| formula | symmetry | method | bulk modulus B_0 [GPa] | measured |
|---|---|---|---|---|
| cubic La3ScS4 | #221 | DFT-HSE06 | 89 | - |
| NbAu | Cmme | DFT-PBEsol | 186 | - |
| orthorhombic Fe5Ir | #65 | PET-OMat-S (machine-learned potential) | 155 | - |
| Sc3YAl2N6 | P-3m1 | PET-OMAD-S (machine-learned potential) | 203 | - |
| KLi2As | R-3m | vdW-DF2 | 20 | - |
| rhombohedral In3GaAl3P7 | #160 | PET-MAD-S 1.6 (machine-learned potential) | 73 | - |
| rhombohedral W4Mo3 | #166 | MACE-MPA-0 (machine-learned potential) | 344 | - |
| trigonal InGa5P6 | #157 | PET-OMAD-S (machine-learned potential) | 76 | - |
| TiCo3Zn2 | P4/mmm | DFT-HSE06 | 181 | - |
| Sn2Ge3C | Imm2 | DFT-HSE06 | 73 | - |
| tetragonal SrMgZnGa2 | #119 | DFT-PBEsol | 51 | - |
| θ-TaN | - | DFT-PBEsol | 365 | bulk modulus 351 GPa (powder, in situ high-pressure X-ray diffraction) |